DFT results

At the PBE level, Tb₃FeB₇ (Cmcm) shows a cell length a of 3.426 Å, a length of lattice vector b of 15.77 Å and a unit cell dimension c of 9.330 Å.
According to CHGNet 0.3.0 (machine-learned potential), FeNi₄ (C2/m) (-0.8% axial strain in the [100] direction) has an energy difference ΔE with respect to the unstrained lattice of 0.366 meV atom⁻¹ and a uniaxial stress (tension positive) of -1.346 GPa.
According to MS2, CuAu-ordered AlGaN₂ (P4̄m2) has a theoretical smallest valence-to-conduction band gap at the same k-point of 2.985 eV.
According to PBE, ScB₅P (P4mm) (constrained to the SmB₅P lattice) has a density of states N(E) averaged over approximately EF ± 0.2 eV of 0.424 states/eV per atom.
According to SevenNet-l3i5 (machine-learned potential), Sr₂TiSnO₆ (C2/m) has an atomic volume of 13 Å³ per atom.
According to MS2, β-trisilicon tetranitride (P6₃/m) (relaxed from P63) has a ΔHf of -1.2 eV/atom. Experiment gives it a formation enthalpy of -828 kJ/mol (powder, 298.15 K, fluorine combustion calorimetry).
According to SevenNet-0+D3(BJ) (machine-learned potential), MgZnSn₂O₆ (R3) has an atomic volume of 12 Å³ per atom.
According to LDA, CsRb3Au4 (P4/mmm) (P4/mmm order with 33% unlike pairs) has an atomic volume of 31 Å³ per atom.
According to r²SCAN, a two-dimensional structure of TiSeTe (remark: doubtful) has a vacuum work function of 4.9 eV.
At the HSE06@PBE level, CdZn₃S₂Te₂ (P4̄m2) (under biaxial strain of +1.6% in the (001) plane, other dimensions fixed) shows a theoretical smallest valence-to-conduction band gap at the same k-point of 1.508 eV.
According to WC, BaCoSO (Cmcm) (under biaxial strain of -1% in the (100) plane) has a density of states N(E) averaged over approximately EF ± 0.2 eV of 0.556 states/eV per atom, a spin polarization around the Fermi energy of -79.46 % and a largest local magnetic moment (spin contribution) of 2.372 Bohr magnetons. In experiments on BaCoSO (Cmcm), the ordered moment is 2.75 μB (for Co, at 3.5 K, by neutron diffraction, on a powder).
At the optB88-vdW level, CoAuCu (P3m1) shows a theoretical band-gap energy of 0.0 eV.